Computed values

| compound | space group | case | method | remark | result | measured |
|---|---|---|---|---|---|---|
| In₂Zn₃S₆ | #156 | - | DFT (r2SCAN) | - | ΔE_f -0.81 eV/atom | - |
| EuKSiS₄ | #4 | - | r2SCAN+D3 | - | spin magnetic moment of Eu 6.34 Bohr magnetons | - |
| Rb₃Ti₃O₂₀P₅ | #29 | on the r2SCAN structure | r2SCAN0 | - | calculated minimum vertical gap between the valence and conduction bands 5.45 eV | band gap 3.54 eV (orthorhombic, UV-Vis diffuse reflectance) |
| SnZr₂C MAX phase | - | - | r2SCAN+rVV10 | - | a-axis length 3.365 Å; unit-cell parameter c 14.625 Å | a = 3.358, c = 14.57 Å (211 MAX phase) |
| wolframite WNiO₄ | - | - | LAK | - | spin magnetic moment of Ni 1.69 Bohr magnetons | ordered moment 2.25 μB (for Ni, by neutron diffraction, on a single crystal) |
| CeS | Fm-3m | - | BEEF-vdW | - | atomic volume 24.6 Å³/atom | volume 24.11 Å³/atom (diffraction) |
| ZrLa₂S₅ | #62 | - | r2SCAN+D3 | - | ΔE_f -2.34 eV/atom | - |
| ilmenite NiTiO3 | R-3 | - | MS2 | in its own antiferromagnetic order | net magnetization 0.00 μ_B/atom | saturation moment per atom 0.446 μB (in a saturating field, 1.5 K, pulsed-field magnetisation) |